Within hybrid DFT (HSE06), tetragonal KMgHF2 (space group P4mm, no. 99) is found to have a theoretical direct gap Eg^dir of 5.71 eV.
monoclinic LaBiNb2O8 (space group C2, no. 5) was studied in DFT (r2SCAN), where its theoretical direct gap Eg^dir equals 3.53 eV.
Within hybrid DFT (HSE06), monoclinic LiLaO2 (space group P21/c, no. 14) is found to have a theoretical direct gap Eg^dir of 5.47 eV.
Within hybrid DFT (HSE06), rhombohedral Pb2GaTaO6 (space group R3, no. 146) is found to have a theoretical direct gap Eg^dir of 4.01 eV and a theoretical fundamental gap including spin–orbit effects of 3.66 eV.
Within hybrid DFT (HSE06), cubic perovskite rubidium calcium trifluoride is found to have a theoretical direct gap Eg^dir of 8.82 eV. When it is measured, the band gap is 10.9 eV.
HgIn2Se2 (space group R-3m) was studied in r2SCAN+rVV10, where its theoretical direct gap Eg^dir equals 0.92 eV.
Within r2SCAN+rVV10, tetragonal BaAg2GeS4 (space group I-42m, no. 121) is found to have a theoretical direct gap Eg^dir of 1.39 eV.
tetragonal AlPS4 (aluminium thiophosphate) (space group I-4, no. 82) was studied in hybrid DFT (HSE06), where its theoretical direct gap Eg^dir equals 3.64 eV.
Within hybrid DFT (HSE06), SD-Li2PO2N is found to have a theoretical direct gap Eg^dir of 7.61 eV.
AgHg2AsO4 (space group Pbam) was studied in hybrid DFT (HSE06), where its theoretical direct gap Eg^dir equals 1.86 eV.
orthorhombic K2CuBAs2 (space group Cmcm, no. 63) was studied in DFT (r2SCAN), where its theoretical direct gap Eg^dir equals 0.43 eV.
Within HSE06+D3, trigonal ThBe2C2 (space group P-3m1, no. 164) is found to have a theoretical direct gap Eg^dir of 0.71 eV, a theoretical fundamental gap including spin–orbit effects of 0.49 eV, a mass density of 7.94 g/cm3 and a formation energy ΔEcp relative to the most competing phases of 221 meV per atom.
orthorhombic KNbN2 (space group Pna21, no. 33) was studied in hybrid DFT (HSE06), where its theoretical direct gap Eg^dir equals 3.04 eV, its mass density equals 3.59 g/cm3 and its formation energy ΔEcp relative to the most competing phases equals -183 meV per atom.
Within hybrid DFT (HSE06), orthorhombic Ca2SnO4 (dicalcium stannate) (space group Pbam, no. 55) is found to have a theoretical direct gap Eg^dir of 4.57 eV. Measurements on it find a band gap of 5.05 eV.
Within hybrid DFT (HSE06), tetragonal PbPa2ZrO8 (space group I-4, no. 82) is found to have a theoretical direct gap Eg^dir of 2.75 eV.
Within hybrid DFT (HSE06), KNa3H4 (space group Pm-3m) is found to have a theoretical direct gap Eg^dir of 4.55 eV.
Within hybrid DFT (HSE06), LiAuS (space group Cmcm) is found to have a theoretical direct gap Eg^dir of 2.70 eV.
Within hybrid DFT (HSE06), hexagonal BaHgO2 (space group P63/mmc, no. 194) is found to have a theoretical direct gap Eg^dir of 4.15 eV, a theoretical fundamental gap including spin–orbit effects of 4.00 eV, a mass density of 6.52 g/cm3 and a formation energy ΔEcp relative to the most competing phases of 26 meV per atom.
Within hybrid DFT (HSE06), BaSe (space group Cmcm) is found to have a theoretical direct gap Eg^dir of 2.57 eV. In the lab, BaSe (NaCl structure, Fm-3m) shows a smallest direct gap of 3.66 eV (2 K, at X).
Within hybrid DFT (HSE06), orthorhombic Zn6Ge3Se5S7 (space group P2221, no. 17) is found to have a theoretical direct gap Eg^dir of 2.50 eV.
rhombohedral NaZn4P3 (space group R-3m, no. 166) was studied in hybrid DFT (HSE06), where its theoretical direct gap Eg^dir equals 1.52 eV.
Within hybrid DFT (HSE06), rhombohedral Li3BiTe3 (space group R3c, no. 161) is found to have a theoretical direct gap Eg^dir of 2.34 eV.
monoclinic Pb2(CO3)F2 (space group C2, no. 5) was studied in hybrid DFT (HSE06), where its theoretical direct gap Eg^dir equals 4.42 eV.
Within hybrid DFT (HSE06), tetragonal LaTeCl (space group P4/nmm, no. 129) is found to have a theoretical direct gap Eg^dir of 1.21 eV.
Within hybrid DFT (HSE06), triclinic YBr4O(ClO2) (space group P-1, no. 2) is found to have a theoretical direct gap Eg^dir of 2.90 eV.
Within hybrid DFT (HSE06), CsCl-type potassium fluoride is found to have a theoretical direct gap Eg^dir of 9.14 eV. When KF (Fm-3m) is measured, the band gap is 10.8 eV.
Within hybrid DFT (HSE06), Dy(OH)2Cl (space group P21/m) (remark: 4f levels left out) is found to have a theoretical direct gap Eg^dir of 6.17 eV.
trigonal NiAs2O6 (space group P-31m, no. 162) was studied in DFT (r2SCAN), where its theoretical direct gap Eg^dir equals 3.02 eV.
monoclinic CsPO3 (caesium metaphosphate) (space group P21/c, no. 14) was studied in hybrid DFT (HSE06), where its theoretical direct gap Eg^dir equals 7.31 eV.
Hg2I2ClF (space group Cm) was studied in HSE06+D3, where its theoretical direct gap Eg^dir equals 3.10 eV, its mass density equals 6.41 g/cm3 and its formation energy ΔEcp relative to the most competing phases equals 56 meV per atom.
monoclinic Cd(SCN)2 (cadmium dithiocyanate) (space group C2/m, no. 12) was studied in DFT (r2SCAN), where its theoretical direct gap Eg^dir equals 3.72 eV.
hexagonal BiB3S6 (space group P-6c2, no. 188) was studied in hybrid DFT (HSE06), where its theoretical direct gap Eg^dir equals 2.46 eV and its theoretical fundamental gap including spin–orbit effects equals 1.92 eV.